Simulation summary

| Crystal | Symmetry | Case | Functional | Remark | Result | experiment |
|---|---|---|---|---|---|---|
| V3Cr5 | Cmmm | neutral V-on-Cr antisite (site 3 of 3), 32-atom cell, V-rich | HSE | doubtful: it includes the strain energy of another functional's geometry | energy of formation 0.01 eV | - |
| A15 AlNb$_3$ | - | - | AM05 | doubtful: it includes the strain energy of another functional's geometry | formation enthalpy -0.19 eV per atom | formation enthalpy = -0.2 eV/atom (powder, 298 K, Knudsen effusion vapour pressure) |
| CoHfGe | P-62m | - | r²SCAN | - | net magnetic moment μ 0.39 Bohr magnetons per atom | - |
| Al$_3$Co$_2$RhHf$_3$ | - | slab model of the (10-10) surface, around 12 Å in thickness, indices relative to the ordered structure's axes, outermost Hf exchanged for Nb | HSE | - | work function φ 4.25 eV | - |
| CuPt$_3$Pd$_3$Co$_4$Fe | Pm | - | HSE | doubtful: the cell isn't fully relaxed | formation enthalpy -0.44 eV per atom | - |
| PdRhCa$_2$N | P4/mmm | C-for-N substitution, on 1 of 6 sublattice sites | r²SCAN | - | substitution energy 1.47 eV | - |
| AlTi$_2$N MAX phase | - | - | r²SCAN | - | unit-cell parameter a 2.979 Å; c-axis length 13.62 Å; ρ 4.335 g/cc; mean NN distance 2.266 Å; average distance between N and its 6 nearest neighbours 2.081 Å | a = 2.999, c = 13.65 Å, density = 4.31 g/cm³ (ceramic) |
| Ta5Cr | C2/m | (100) surface, 9.7 Å film | r²SCAN | - | density of electronic states g(E) within roughly 0.2 eV on either side of the Fermi level 1.060 states/eV per atom | - |